Calculations on PbCo6Sc12 (#204) with r²SCAN yield a largest atomic moment of 0.67 μB, a magnetisation of 0.01 T, a size of the spin polarisation at Fermi level of 13 % and a lead of parallel spins over the best other order of 5 meV per magnetic atom.
Calculations on S4O11 (P21) with derived from HSE06, and from the study of self-trapping (r2SCAN+rVV10, with the carrier's self-interaction removed), with any spin-orbit correction yield a computed band gap, with any spin-orbit shift, less the depth of the self-trapped hole's level of 1.66 eV.
Calculations on a (10-14)-oriented surface of Th2CAs (#166) with r2SCAN+rVV10 yield a surface energy of 1.08 J/m2.
Calculations on a (0001)-oriented surface of AuNb2TaC2S (#156) with r²SCAN (remark: on the Au side of (0001), next to Au) yield an energy of H2O's fragments side by side in r2SCAN of 1.05 eV.
With r²SCAN, we obtain for RuTeSe (Pmn21) a computed least direct gap of 1.10 eV.
Calculations on KSbP2S6 (#4) with r²SCAN yield a volume of 25.6 Å³/atom. When it is measured, the volume is 24.63 Å³/atom (293 K, diffraction).
With r2SCAN+U+rVV10, we obtain for V2Si2O8(OH)2·H2O (#2) a volume of 11.5 Å³/atom.
With r2SCAN+rVV10, we obtain for In3LaTe6 (#130) a shear modulus of 16 GPa and a Young's modulus of 39 GPa.